First-principles data

Sr2ZrRuO6 [P4/mmm], started as P4mm; PBE; net magnetization: 0.20 μB per atom
ZrSiC2 [P63mc]; PET-MAD-S 1.6 (machine-learned potential); shear modulus (VRH average): 70.48 GPa; Hill Young's modulus EH: 184.1 GPa; C11: 263.4 GPa; C12: 87.25 GPa; C13: 114.1 GPa; C33: 269.7 GPa
cinnabar (HgS) [P3221], -1.5% biaxial strain in the (10-10) plane; PBEsol+D3(BJ) (remark: without LO-TO splitting); highest optical phonon frequency at Γ: 313 cm^-1 [observed: unstrained HgS (P3121): highest zone-centre phonon 342 cm⁻¹ (Raman and infrared spectroscopy)]
Zn2Al2O5 [P63/mmc], at 4 gigapascals; PBEsol; a-axis length: 3.065 Å; c: 22.17 Å; crystal density: 4.875 g/cm³; mean distance to the closest neighbouring atom: 1.902 Å; shortest bond length from O to its first coordination sphere: 1.769 Å; d_max from O to its first coordination shell: 1.990 Å
Sc2InAlO6 [R3]; SevenNet-0 (machine-learned potential); bulk modulus B: 173 GPa
Ge3Si7 [Cm]; HSE06@PBE; calculated minimum vertical band gap: 1.386 eV
Re3Ir [I4/mmm]; r²SCAN; calculated bandgap energy: 0.00 eV
Cs2SiF6 [Fm-3m], lattice fixed to that of Tl2SiF6; r²SCAN (remark: doubtful); orientationally averaged effective hole mass (harmonic average): 6.659 m0
MgNiO2 [R-3m], ε_biax = -1.2% in the (0001) plane; MACE-MPA-0 (machine-learned potential); ΔE vs. the undeformed cell: 3.300 meV atom⁻¹; mean biaxial stress (tension positive): -4.599 GPa
alpha-Si3N4 [P31c]; GLLB-SC; calculated bandgap energy: 7.48 eV [observed: optical gap 5.6 eV (powder, diffuse reflectance edge)]
YScTi2O7 [C2]; PBEsol (remark: doubtful); conduction-band effective mass: 3.59 m0
InGaSe2, sheet, biaxially strained in plane by +4.8%; HSE06@PBE; calculated minimum vertical band gap: 1.601 eV
Bi2S3 [Pnma]; PBE+D3(BJ); d_max from Bi to its first coordination shell: 3.227 Å
AlBNP [P3m1], ε_biax = +2% in the (0001) plane; PW91; calculated minimum vertical band gap: 1.233 eV
Ti2NiSi6 [I4/mmm]; PET-OMat-S (machine-learned potential); shear modulus (VRH average): 84.32 GPa; Hill Young's modulus EH: 207.3 GPa; C11: 204.7 GPa; C12: 75.33 GPa; C13: 89.59 GPa; C33: 237.1 GPa
Ni3AgCu2Sn2 [Cmmm]; PET-OMat-S (machine-learned potential); volume per atom: 14.3 Å3/atom